rock-salt strontium sulphide (on the r2SCAN+rVV10 structure) was studied in HISS, where its calculated direct gap E_g^dir equals 4.43 eV. In experiments on it, the smallest direct gap is 4.83 eV (NaCl structure, 2 K, at X).

thallium bismuth sulfide (TlBiS2) in R-3m was studied in PBE0, where its calculated direct gap E_g^dir equals 1.56 eV. When it is measured, the band gap is 0.4 eV.

Within HSE06 hybrid DFT, CsCl-type cesium bromide (on the r2SCAN+rVV10 structure) is found to have a calculated direct gap E_g^dir of 5.78 eV. Measurements on it find a band gap of 7.3 eV.

beryllium telluride (BeTe) in F-43m (on the r2SCAN structure) was studied in r2SCAN0, where its calculated direct gap E_g^dir equals 5.39 eV. Experiment gives BeTe (F-43m) a smallest direct gap of 4.1 eV (zinc blende, 300 K, optical reflection).